Computed values

ScIn3O6 in Cm, no. 8 by r2SCAN meta-GGA -> electron band mass 0.27 m₀
BaPt2Se3 in P41212, on the lattice of BaPt2S3 by HSE06@PBE -> calculated direct gap Eg,dir 2.081 eV
HfTiC2 in R-3m, no. 166 by SCAN -> calculated band gap Eg 0.00 eV
Ca8Fe3Rh2 in Pm-3m by DFT (PBE) -> largest local spin magnetic moment μ_spin 2.720 μ_B
Mg3Zn2S5 in I4/mmm, no. 139, at 20 gigapascals by r2SCAN+rVV10 -> electron band mass 0.34 m₀
ZnGaAlO4 in Imma, no. 74, (100)-plane biaxial strain: +4.5% by DFT (PBEsol) -> total energy per atom referenced to zero strain 45.14 meV per atom, mean in-plane normal stress in the tension-positive convention 15.61 GPa
MoSi3C4 in Cm, no. 8 by GFN1-xTB (tight binding) -> calculated band gap Eg 0.00 eV
Cs2KMnF6 in I4/mmm by PBE+U -> magnetic moment per atom 0.40 μ_B/atom
tetragonal SnTiO3 by DFT (PBE) -> mh* (harmonic average over directions) 0.480 m₀
AlGaN2 in P3m1, no. 156 by DFT (PBE) -> calculated band gap Eg 2.69 eV
GeS2 in P4_2/nmc, no. 137 by PET-MAD-S 1.6+D3(BJ) (machine-learned potential) -> softest optical mode frequency at q = 0 (negative if unstable) 37.71 cm-1
SnMoS4 in P3m1, at 4 GPa by rev-vdW-DF2 -> unit-cell edge length a 3.423 angstrom, c 11.12 angstrom, D_calc 5.047 g/cm³, ⟨dNN⟩ 2.482 angstrom
LaInN2 in P4/mmm, no. 123 by DFT (PBEsol) -> near-Fermi-level density of states (DOS, window half-width ≈ 0.2 eV) 0.342 states/eV per atom, mean carrier speed at the Fermi energy 3.044 10⁵ m/s
Hf4Nb in P-3m1, no. 164, at 1.5 gigapascals by DFT-LDA -> unit-cell edge length a 3.124 angstrom, c 23.73 angstrom, D_calc 13.36 g/cm³, ⟨dNN⟩ 2.940 angstrom, smallest first-neighbour distance of niobium 2.673 angstrom, longest Nb bond length in the first coordination shell 3.124 angstrom
BaSrHf2O6 in P4/mmm, no. 123 by SCAN (remark: doubtful: it includes the strain energy of another functional's geometry) -> formation energy from the elements -3.73 eV/atom
beta-Si3N4 in P63/m, -3% uniaxial strain along [1-100] by vdW-DF-cx -> volume per atom 10.5 A^3/atom [expt.: unstrained Si3N4 (P63/m): volume 10.39 Å³/atom (200 K, diffraction)]
HfSi2O6 in C222 by HSE06@PBE -> calculated band gap Eg 6.76 eV
Mg2SnGeO6 in R3, no. 146, at 2 gigapascals by DFT (PBEsol) -> calculated direct gap Eg,dir 3.400 eV
MgHg3Te4 in Cm by DFT (PBEsol) -> D_calc 6.851 g/cm³, ⟨dNN⟩ 2.809 angstrom, unit-cell edge length a 17.03 angstrom, lattice parameter b 4.604 angstrom, c 7.944 angstrom, β angle of the conventional unit cell 117.8 degrees
GeC in P6_3/mmc, no. 194, initial structure: P63/mmc by rev-vdW-DF2 -> formation energy from the elements 0.86 eV/atom
MnOF in Pnma, no. 62, (100)-plane biaxial strain: -1.5% by rev-vdW-DF2 -> longest Mn bond length in the first coordination shell 2.078 angstrom, lattice strain perpendicular to the (100) planes 1.595 %
ScIn2AlO6 in R3, R3 order with 58% unlike pairs by SevenNet-l3i5+D3(BJ) (machine-learned potential) -> volume per atom 11.5 A^3/atom
Ru2GeSi in P2_1, no. 4 by SevenNet-l3i5 (machine-learned potential) (remark: without LO-TO splitting) -> maximum zone-center phonon frequency (no LO-TO splitting) 408 cm-1
Ga3P2As in P3m1, no. 156, under uniaxial strain of +2.25% in the [0001] direction by HSE06@PBE -> calculated band gap Eg 1.89 eV
ZrC in P-6m2, no. 187 by DFT (PBE) -> E − E_rocksalt 729.4 meV per atom
Pb6OTe5 in C2/m, no. 12, (001)-plane biaxial strain: -1.2% by PET-OMat-S (machine-learned potential) -> volume per atom 33.1 A^3/atom
NaCuCl2 in P4/mmm, no. 123 by DFT (PBE) -> formation energy from the elements -1.01 eV/atom
α-quartz SiO2, under uniaxial strain of +1% in the [0001] direction by AM05 -> volume per atom 12.4 A^3/atom [expt.: unstrained SiO2 (P3221): volume 13.03 Å³/atom (diffraction)]
Ba3ZrHf2O9 in P4/mmm, no. 123, under uniaxial strain of -1.5% in the [001] direction by DFT-LDA -> unit-cell edge length a 4.140 angstrom, c 12.20 angstrom, D_calc 7.974 g/cm³, ⟨dNN⟩ 2.219 angstrom, smallest first-neighbour distance of oxygen 2.024 angstrom, longest O bond length in the first coordination shell 2.070 angstrom
WO3 in Pm-3m, -3% biaxial strain in the (110) plane by HSE06@PBE -> calculated direct gap Eg,dir 2.930 eV [expt.: unstrained WO3 (P21/c): smallest direct gap 3.5 eV (direct optical gap, photoelectrochemical)]
CaBi2SnO6 in R-3, no. 148 by SevenNet-l3i5 (machine-learned potential) -> G_Hill 41.42 GPa, Young's modulus (Voigt–Reuss–Hill average) 104.4 GPa, elastic modulus C11 145.9 GPa, elastic modulus C12 66.19 GPa, elastic modulus C13 29.65 GPa, elastic modulus C33 122.1 GPa
TaNbN2 in C2/m, no. 12 by DFT (PBE) -> volume per atom 10.9 A^3/atom